First-principles data

| formula | space group | case | functional | remark | result | expt. |
|---|---|---|---|---|---|---|
| RbAuS | Cmcm | (100) surface, 13.2 Å film | PW91 | doubtful: it includes the strain energy of another functional's geometry | γ_surf 0.1 J/m² | - |
| monoclinic ZrO2 | P21/c | - | PBE | - | V/N 12 Å³ per atom | volume = 11.88 Å³/atom (diffraction) |
| CdO₃Sn | - | (0001)-oriented film, ~15 Å thick, indexed on the ordered crystal's axes, outermost Cd replaced by Mg | LDA | - | ionisation energy 6.4 eV | - |
| HfZrSi2O8 | I-4m2 | neutral Si vacancy (site 1 of 2), 36-atom cell | PBE | - | total spin moment ms of the cell 4 μB | - |